crystal  space group  system  expt.  theory  remark  result
zirconium tungsten sulfide ZrWS4  P-6m2  -1% equibiaxial strain in (0001)  -  PBE+D3(BJ)  -  unit-cell parameter a 3.295 Å; length of lattice vector c 12.09 Å; density 5.891 g/cm³; mean nearest-neighbour distance 2.475 Å; min. S–1NN distance 2.438 Å; maximum first-shell S–neighbour separation r_max 2.513 Å
Ga3AlN4  P-43m  -1% biaxial strain in the (001) plane  Ga3AlN4 (alloy, P63mc): band gap 3.95 eV (film, 106 nm, 300 K, spectroscopic ellipsometry)  PBE0@PBE  -  computed direct band gap 4.362 eV
MgZnO2  P3m1  -  -  DFT (LDA)  -  formation energy per atom -2.46 eV atom⁻¹
Pd-Hg compound Pd5Hg  P3m1  -0.5% equibiaxial strain in (11-20)  -  DFT-PBE  doubtful  density of states N(E) averaged over approximately EF ± 0.4 eV 1.228 states/eV per atom
Sn2C5Si  R3m  -  -  PW91  -  cell volume per atom 12.9 Å³/atom
Sr-Al-Sn compound SrAlSn  P63/mmc  -  -  DFT-r2SCAN  -  wavenumber of the lowest-lying optical phonon at the Brillouin zone centre (negative if imaginary) 41.37 cm-1
InBe3PAs2  P-6m2  -  -  DFT-PBE  -  formation energy per atom -0.03 eV atom⁻¹
anti-NiAs-type NbN  -  relaxed from the NiAs structure type  NbN (hexagonal epsilon-NbN, P63/mmc): bulk modulus 360 GPa (powder, synchrotron XRD in diamond-anvil cell)  DFT-PBEsol  -  compression modulus 332 GPa
tantalum nitride Ta5N6  P63/mcm  +2% biaxial strain parallel to (0001), zero out-of-plane strain  -  DFT-PBEsol  doubtful  density of states N(E) averaged over approximately EF ± 0.4 eV 0.286 states/eV per atom
Bi2Te2S  R-3m  +1.6% biaxial strain parallel to (0001), zero out-of-plane strain  unstrained Bi2Te2S (R-3m): band gap 0.22 eV (polycrystal, from the Seebeck coefficient against temperature)  DFT-HSE06  -  computed direct band gap 0.401 eV
Co-Cu-Al compound CoCuAl  I4mm  -  -  DFT-r2SCAN  -  ⟨vF⟩ 4.486 10⁵ m/s
Co-Cd compound CoCd  P-6m2  lattice parameters set to CoZn values  -  optB86b-vdW  -  density of states N(E) averaged over approximately EF ± 0.2 eV 1.206 states/eV per atom; ⟨vF⟩ 2.399 10⁵ m/s; spin polarisation of the electronic states near the Fermi level -54.14 %; maximum local spin moment 1.039 μ_B
ordered MoS1.25Se0.75  P3m1  -1% equibiaxial strain in (0001)  -  r2SCAN+D3(BJ)  -  strain energy Es 3.179 meV per atom; average in-plane normal stress (+ tensile, − compressive) -2.752 GPa
zirconium tin platinum sulfide Zr2SnPtS8  C2/m  -1.2% equibiaxial strain in (100)  -  DFT-PBE  -  electron effective mass 0.44 m_e
manganese cobalt telluride MnCoTe  F-43m  -  -  SevenNet-l3i5 (machine-learned potential)  -  wavenumber of the lowest-lying optical phonon at the Brillouin zone centre (negative if imaginary) 169.4 cm-1
ordered AlSe0.5S0.5  R3m  -  -  r2SCAN+D3(BJ)  -  harmonic mean of the directional hole effective masses 0.601 m_e
Mg-Au-Ag-Zn compound Mg2AuAgZn2  P-6m2  -  -  SevenNet-l3i5 (machine-learned potential)  -  cell volume per atom 17.9 Å³/atom
VNi4GeO8  Imm2  -  -  DFT-r2SCAN  -  maximum local spin moment 1.660 μ_B
ordered CdSe0.25S0.75  Pm-3m  -  -  DFT-PBEsol  -  density 6.402 g/cm³; mean nearest-neighbour distance 2.726 Å; unit-cell parameter a 5.452 Å; mean Cd-site bond distance (CN = 6) 2.726 Å
MoSeS  P-3m1  -1.5% uniaxial deformation along [11-20]  -  GFN1-xTB (tight binding)  doubtful: it relaxed to a cell whose proportions differ from the given one's by over 8%  computed direct band gap 0.652 eV
Hg2Cd2SeSTe2  Pmm2  -0.75% equibiaxial strain in (010)  -  PET-MAD-S 1.6 (machine-learned potential)  -  cell volume per atom 31.0 Å³/atom
lithium silver antimonide Li2AgSb  F-43m  -  -  GW (G0W0@PBE)  -  computed direct band gap 0.556 eV
ordered In0.4Ga0.6P  R3m  -  -  DFT-PBEsol  -  unit-cell parameter a 3.966 Å; length of lattice vector c 48.83 Å; density 4.446 g/cm³; mean nearest-neighbour distance 2.399 Å
sudburyite (PdSb)  P63/mmc  -  -  DFT-PBE  -  density of states N(E) averaged over approximately EF ± 0.2 eV 0.474 states/eV per atom; ⟨vF⟩ 7.701 10⁵ m/s
ordered WS0.5Se1.5  -  two-dimensional (2D) nanosheet  -  GFN1-xTB (tight binding)  -  electron effective mass 0.46 m_e
sodium platinum boride NaPt3B  P6/mmm  -  -  DFT-PBE  -  formation energy per atom -0.44 eV atom⁻¹
barium titanium tin oxide Ba2TiSnO6  P4/mmm  +1% uniaxial deformation along [100]  -  rigid-ion Morse (force field)  -  strain energy Es 1.009 meV per atom; uniaxial stress σ (positive in tension) 2.387 GPa
ordered Sn0.25Si0.75O2  C2  -  -  r2SCAN+rVV10  doubtful  harmonic mean of the directional hole effective masses 4.243 m_e
rock-salt NaF  Fm-3m  -0.75% biaxial strain in the (111) plane  -  DFT (LDA)  -  strain energy Es 0.380 meV per atom; average in-plane normal stress (+ tensile, − compressive) -0.741 GPa
PbZnS2  P-6m2  -  -  rev-vdW-DF2  -  cell volume per atom 28.3 Å³/atom
ordered SnSe1.25S0.75  Cm  uniaxial [100] strain of +1%, laterally clamped  -  DFT-PBE  doubtful  harmonic mean of the directional hole effective masses 0.735 m_e
MnBi  P63/mmc  at 3 GPa  MnBi (P63/mmc) at ambient pressure: ordered moment 4.18 μB (for Mn, 10 K, neutron powder diffraction)  DFT (LDA)  -  density of states N(E) averaged over approximately EF ± 0.2 eV 1.278 states/eV per atom; ⟨vF⟩ 2.549 10⁵ m/s; spin polarisation of the electronic states near the Fermi level -52.82 %; maximum local spin moment 2.731 μ_B